B1 BaO by GGA-PBEsol → Hill shear modulus 37.65 GPa, Hill Young's modulus EH 97.32 GPa, second-order elastic constant C11 136.1 GPa, second-order elastic constant C12 49.12 GPa, second-order elastic constant C44 34.19 GPa; vs expt.: shear modulus = 35.4 GPa, C11 = 121 GPa (rocksalt), C12 = 48.1 GPa (single crystal, 293 K, ultrasonic), C44 = 34 GPa (single crystal, single-crystal ultrasonics)
A15 Mo₃Al (space group Pm3̄n) by BLYP → density of states within about 0.2 eV of the Fermi energy 0.490 states/eV per atom